Calculated properties

Task: estimate the SevenNet-l3i5 (machine-learned potential) result for the barium tungsten fluoride BaWF₆ (space group Fm3̄m).
Answer: volume 24.7 Å³ per atom

Q: What does rVV10 give for Ag₂TeI₆ (space group R3̄)?
A: The volume is 36.0 Å³ per atom.

Task: estimate the optB88-vdW result for the lithium indium gallium sulfide Li₂InGaS₄ (space group I4̄).
Answer: volume 21.8 Å³ per atom

Task: estimate the SOGGA result for BaCu₂AsP (space group I4mm).
Answer: volume 18.8 Å³ per atom

Task: estimate the MACE-MPA-0 (machine-learned potential) result for Pb₄CdS₃Se₂ (space group I4mm).
Answer: volume 27.2 Å³ per atom

Q: What does SG4 give for In5AsSb4 (space group R3m)?
A: The volume is 33.2 Å³ per atom.

Task: estimate the r2SCAN meta-GGA result for the yttrium copper oxide YCuO₂ (space group C2/m).
Answer: volume 15.3 Å³ per atom

Q: What does PET-OMAD-S (machine-learned potential) give for chalcopyrite cadmium germanium arsenide?
A: The volume is 25.0 Å³ per atom.

Task: estimate the HSE06 hybrid DFT result for CsNa₂Bi intermetallic (space group Fm3̄m).
Answer: volume 34.6 Å³ per atom

Task: estimate the SevenNet-0 (machine-learned potential) result for the scandium indium tungsten nitride ScInW₂N₆ (space group Pm) (-3% equibiaxial strain in (100)).
Answer: volume 13.9 Å³ per atom

Q: What does LAK give for the vanadium molybdenum germanide VMoGe₄ (space group Cmmm)?
A: The volume is 15.2 Å³ per atom.

Task: estimate the PET-OMAD-S (machine-learned potential) result for Ag₃CuAl₂ intermetallic (space group P3m1).
Answer: volume 15.6 Å³ per atom

Task: estimate the DFT (PBEsol) result for Sc₄InN₂S (space group P6̄m2).
Answer: volume 15.4 Å³ per atom

Q: What does PET-OMat-S (machine-learned potential) give for MgCd₃Hg₂Se₂Te₄ (space group P1)?
A: The volume is 33.8 Å³ per atom.

Task: estimate the r2SCAN meta-GGA result for TiPdNiGa (space group F-43m).
Answer: volume 13.8 Å³ per atom

Task: estimate the vdW-DF3-opt2 result for Cu3AsSe4 (space group P-43m).
Answer: volume 21.6 Å³ per atom

Task: estimate the r2SCAN meta-GGA result for Sc₂AsN (space group P4/mmm).
Answer: volume 16.3 Å³ per atom

Task: estimate the r2SCAN meta-GGA result for Mg₂Cd₂SeS₃ (space group P1).
Answer: volume 24.1 Å³ per atom

Q: What does r2SCAN meta-GGA give for Cs2KOBr (space group P4/mmm)?
A: The volume is 35.5 Å³ per atom.

Task: estimate the r2SCAN meta-GGA result for Ga2Al3As5 (space group Imm2).
Answer: volume 22.8 Å³ per atom

Q: What does PET-OMAD-S (machine-learned potential) give for the yttrium tungsten oxide Y₆WO₁₂ (space group R3̄)?
A: The volume is 13.3 Å³ per atom.
Measurements on it find a volume of 13.45 Å³/atom (diffraction).

Task: estimate the Stillinger-Weber (force field) result for the zinc cadmium sulfide ZnCdS₂ (space group Pmc2₁).
Answer: volume 22.2 Å³ per atom

Q: What does AM05 give for the cesium palladium fluoride Cs₂PdF₆ (space group Fm3̄m)?
A: The volume is 19.7 Å³ per atom.
When it is measured, the volume is 20.25 Å³/atom (diffraction).

Task: estimate the optB88-vdW result for In2GaSbAs2 (space group Imm2).
Answer: volume 30.1 Å³ per atom

Task: estimate the DFT (PBEsol) result for Sc₂RuFe intermetallic (space group P4/mmm).
Answer: volume 15.5 Å³ per atom

Q: What does DFT (PBEsol) give for Hg₃NI₃ (space group Pm)?
A: The volume is 30.2 Å³ per atom.

Q: What does r2SCAN meta-GGA give for AgCuCdSnSeS₃ (space group P1)?
A: The volume is 23.6 Å³ per atom.

Q: What does DFT (PBEsol) give for Mg₃PBr₃ (space group Pm3̄m)?
A: The volume is 22.4 Å³ per atom.

Q: What does PET-OMAD-S (machine-learned potential) give for V₁₀InGa intermetallic (space group C2/m)?
A: The volume is 13.6 Å³ per atom.

Task: estimate the CHGNet 0.3.0 (machine-learned potential) result for D019 WCo₃ (+3% equibiaxial strain in (101̄0)).
Answer: volume 11.9 Å³ per atom
Measurements on unstrained WCo3 (P63/mmc) find a volume of 11.69 Å³/atom (diffraction).

Task: estimate the HSE06 hybrid DFT result for PtCu₂ intermetallic (space group P6̄2m).
Answer: volume 13.6 Å³ per atom

Task: estimate the DFT (PBEsol) result for BAl₃P₃Sb (space group Pmm2).
Answer: volume 19.8 Å³ per atom